Calculated properties

compound	space group	system	lab value	functional	remark	result
MnCrAs	P-62m	-	-	r2SCAN with spin–orbit coupling	-	orbital moment of Cr for c-axis magnetisation -0.010 μB; orbital moment of Mn for c-axis magnetisation 0.019 μB; Cr orbital moment for magnetization along the a axis -0.009 μB; Mn orbital moment for magnetization along the a axis 0.015 μB
SnBaSi3O9	P-6c2	Sb at the Sn position, in the growth that favours it most	-	r2SCAN with HSE06 band edges	-	ΔHf (EF = E_VBM + Eg/2) -0.33 eV
LaSbSe	P4/nmm	-	-	r2SCAN+rVV10	-	CIELAB a* -2; CIELAB b* (+ yellow, − blue) 3; chroma C* 4
Zr6IrP2	P-62m	193Ir Mössbauer spectrum	-	r2SCAN meta-GGA	-	ΔEQ(Ir) 5.87 mm/s; electric field gradient (EFG) Vzz at iridium nuclei 38.0 ×10²¹ V/m²; iridium electric field gradient (EFG) asymmetry parameter 0.00
Cd2AuLi2	C2/m	-	-	r2SCAN meta-GGA	-	magnitude of e²qQ/h at the Au site 124 MHz; highest-frequency Au NQR line 61.8 MHz
PtZrSc2	Cmcm	-	-	r2SCAN meta-GGA	-	electric field gradient (EFG) Vzz at platinum nuclei 33.2 ×10²¹ V/m²; platinum electric field gradient (EFG) asymmetry parameter 0.46
Na2S2O8	P-1	at 300 K	-	r2SCAN meta-GGA	-	lattice component of thermal conductivity (κl) 1.4 W/(m K); κL (isotopically pure) 1.5 W/(m K); lattice thermal conductivity κL for 100 nm grains 1.3 W/(m K); phonon thermal diffusivity 0.66 mm²/s; heat-capacity-weighted anharmonic linewidth-to-frequency ratio in percent 4.7
Fe3NaO5	Pnnm	-	-	r2SCAN with spin–orbit coupling	-	magnetocrystalline anisotropy constant 0.40 MJ/m³; magnetic anisotropy ΔE 0.080 meV per magnetic atom
PtNiCo4	Pmmm	-	-	r2SCAN with spin–orbit coupling	-	orbital moment of Pt for c-axis magnetisation 0.097 μB; Pt orbital magnetic moment (spin quantization axis along b) 0.093 μB
ordered Mg0.75Zn0.25O	P4/mmm	Gd at the Zn position	-	r2SCAN with HSE06 band edges	4f levels left out	donor level (1+/0) above Ev 4.49 eV; donor level (1+/0) below Ec 0.03 eV
Ge/Si0.53125Ge0.40625Sn0.0625 heterojunction, coherently strained to (001)-oriented Si0.25Ge0.75	-	-	-	HSE06 with spin–orbit coupling	the electron barrier from the first layer into the second missed its lab check	electron barrier from Ge into Si0.53125Ge0.40625Sn0.0625 -0.176 eV
MgAl2TiO6	R3	Al on Ti's site, in the growth that favours it most	-	r2SCAN with HSE06 band edges	-	ΔHf (EF = E_VBM + Eg/2) 0.37 eV
FePtAl2	P4/mmm	-	-	r2SCAN meta-GGA	-	electric field gradient (EFG) Vzz at platinum nuclei 22.8 ×10²¹ V/m²; platinum electric field gradient (EFG) asymmetry parameter 0.00
SrInIrO6	P-31c	193Ir Mössbauer spectrum	-	r2SCAN meta-GGA	-	ΔEQ(Ir) 0.84 mm/s; electric field gradient (EFG) Vzz at iridium nuclei 5.44 ×10²¹ V/m²; iridium electric field gradient (EFG) asymmetry parameter 0.00
filled skutterudite Fe4CeP12	Im-3	on the r2SCAN structure	band gap = 0.13 eV (filled skutterudite, single crystal, fit to activated behaviour)	G₀W₀@HSE06	-	theoretical direct band gap 0.74 eV
SnGaIrSr	R3m	193Ir Mössbauer effect	-	r2SCAN meta-GGA	-	ΔEQ(Ir) 2.83 mm/s; electric field gradient (EFG) Vzz at iridium nuclei 18.3 ×10²¹ V/m²; iridium electric field gradient (EFG) asymmetry parameter 0.00
Pm-3m SrTiO3(110) on I4mm Pb2ZrTiO6(110) [perovskite (100)]	-	-	-	r2SCAN+rVV10 with HSE06 band edges	this method missed its lab check	electron barrier from Pb2ZrTiO6 into SrTiO3 -1.51 eV
hexagonal GeSb4Te7	-	hole-type charge carriers	-	HSE06 with spin–orbit coupling	-	maximum S²σ/τ at 300 K 16 ×10¹⁰ W/(m K² s); maximum S²σ/τ at 600 K 30 ×10¹⁰ W/(m K² s); maximum S²σ/τ at 900 K 40 ×10¹⁰ W/(m K² s)
VFe2Al5	I4/mmm	-	-	r2SCAN with spin–orbit coupling	-	orbital moment of Fe for c-axis magnetisation 0.054 μB; Fe orbital moment for magnetization along the a axis 0.057 μB
Hf7ZrO16	P1	Nb on Zr's site	-	r2SCAN with HSE06 band edges	-	donor level (1+/0) above Ev 3.94 eV; donor level (1+/0) below Ec 1.96 eV; acceptor level (0/1-) below Ec 1.53 eV
Hf2Al2Ca2O9	Pbcn	Sc at the Hf position, in the growth that favours it most	-	r2SCAN with HSE06 band edges	-	ΔHf (EF = E_VBM + Eg/2) -0.67 eV
Al5Fe2Ti	I4/mmm	-	-	r2SCAN meta-GGA	-	spin wave stiffness parameter Dsw 255 meV Å²; A_exch 4.0 pJ/m
IrRhBiO6	P42nm	193Ir Mössbauer effect	-	r2SCAN meta-GGA	-	ΔEQ(Ir) -2.45 mm/s; electric field gradient (EFG) Vzz at iridium nuclei -14.7 ×10²¹ V/m²; iridium electric field gradient (EFG) asymmetry parameter 0.70
IrMgSb	Pnma	193Ir Mössbauer effect	-	r2SCAN meta-GGA	-	ΔEQ(Ir) 2.83 mm/s; electric field gradient (EFG) Vzz at iridium nuclei 17.7 ×10²¹ V/m²; iridium electric field gradient (EFG) asymmetry parameter 0.48